Q: What does DD-RSH-CAM give for the point defect Sb_P in Al4PAs3 [I-42m] (sublattice concentration 1/5)?
A: The calculated largest spacing between adjacent energy levels near the Fermi level is 2.151 eV and the calculated energy gap between occupied and unoccupied states is 2.151 eV.

Task: estimate the revPBE0 result for Ir substituting for V in Zn3V2O8 [Cmce] (1 in 4).
Answer: calculated largest spacing between adjacent energy levels near the Fermi level 3.254 eV and calculated energy gap between occupied and unoccupied states 3.254 eV
Experiment gives undoped Zn3V2O8 (Cmce) a band gap of 2.96 eV (powder, UV-vis absorption edge with integrating sphere).

Q: What does HSE06 hybrid DFT give for the point defect Ge_Si in MgCu2SiSe4 [Pmn21] (sublattice concentration 1/4)?
A: The calculated largest spacing between adjacent energy levels near the Fermi level is 1.851 eV and the calculated energy gap between occupied and unoccupied states is 1.851 eV.

Q: What does revTPSS give for P substituting for N (next to 3 Ga and 3 Y) in Y2Sc2GaN5 [R3m] (1 in 15)?
A: The calculated largest spacing between adjacent energy levels near the Fermi level is 0.408 eV and the calculated energy gap between occupied and unoccupied states is 0.408 eV.

Task: estimate the HSE06 hybrid DFT result for the neutral point defect Va_O (site 3 of 4) in CdZn6O7 [C2] (supercell size: 28 atoms).
Answer: calculated largest spacing between adjacent energy levels near the Fermi level 2.270 eV and calculated energy gap between occupied and unoccupied states 2.270 eV

Task: estimate the AM05 result for the neutral point defect Sr_i in Sr4N2BrI [R-3m] (supercell size: 32 atoms).
Answer: calculated largest spacing between adjacent energy levels near the Fermi level 1.368 eV and calculated energy gap between occupied and unoccupied states 0.000 eV

Q: What does HSE06 hybrid DFT give for the point defect Sb_Ge (site 3 of 6) in SnSiGe2 [Pmm2] (sublattice concentration 1/16)?
A: The calculated largest spacing between adjacent energy levels near the Fermi level is 0.215 eV and the calculated energy gap between occupied and unoccupied states is 0.000 eV.

Q: What does GGA-PBEsol give for the neutral point defect Ba_i in Ba6HfO8 [Fm-3m] (supercell size: 30 atoms) (remark: doubtful: the moment doesn't fit the electron count, so bands are partly filled on this k-mesh)?
A: The calculated largest spacing between adjacent energy levels near the Fermi level is 1.457 eV and the calculated energy gap between occupied and unoccupied states is 0.000 eV.

Task: estimate the DD-r2SCANH result for In2GeSiO7 [Cm].
Answer: calculated largest spacing between adjacent energy levels near the Fermi level 5.808 eV and calculated energy gap between occupied and unoccupied states 5.808 eV

Task: estimate the HISS result for the point defect Al_In (next to 3 As and 1 P) in In2Ga3PAs4 [Cm] (sublattice concentration 1/6).
Answer: calculated largest spacing between adjacent energy levels near the Fermi level 1.533 eV and calculated energy gap between occupied and unoccupied states 1.533 eV

Task: estimate the HSE06+D3(BJ) result for Cl substituting for O (2-fold site) in KN2O2SF5 [P21/m] (1 in 8) (remark: doubtful).
Answer: calculated largest spacing between adjacent energy levels near the Fermi level 2.360 eV

Task: estimate the HSE06 hybrid DFT result for a neutral As-on-Sb antisite in Al4P2AsSb [Amm2] (48-atom cell).
Answer: calculated largest spacing between adjacent energy levels near the Fermi level 1.253 eV and calculated energy gap between occupied and unoccupied states 1.253 eV

Task: estimate the GGA-PBEsol result for the neutral point defect Mn_Ca in Ca2MnWN4 [Pmn21] (supercell size: 32 atoms).
Answer: calculated largest spacing between adjacent energy levels near the Fermi level 0.556 eV and calculated energy gap between occupied and unoccupied states 0.556 eV

Q: What does HSE06 hybrid DFT give for the point defect Te_Br in NaBrF2 [P63/mmc] (sublattice concentration 1/8) (remark: doubtful: the cell's symmetry or starting geometry may have kept it from a lower structure)?
A: The calculated largest spacing between adjacent energy levels near the Fermi level is 0.544 eV, the calculated energy gap between occupied and unoccupied states is 0.000 eV and the total magnetization of the cell is 1 Bohr magnetons.

Q: What does LC-ωPBE give for the point defect Mo_Sn in rock-salt SnTe [Fm-3m] (sublattice concentration 1/16) (remark: doubtful)?
A: The calculated largest spacing between adjacent energy levels near the Fermi level is 2.783 eV and the calculated energy gap between occupied and unoccupied states is 2.783 eV.
Experiment gives undoped SnTe (NaCl type, Fm-3m) a band gap of 0.18 eV (300 K).

Task: estimate the B1WC result for a neutral Al-on-Ga antisite in MnGaAlO4 [Cmcm] (28-atom cell) (remark: not the ground state).
Answer: calculated largest spacing between adjacent energy levels near the Fermi level 2.290 eV, calculated energy gap between occupied and unoccupied states 2.290 eV, total magnetization of the cell 20 Bohr magnetons and max. atomic spin moment m_s 4.573 Bohr magnetons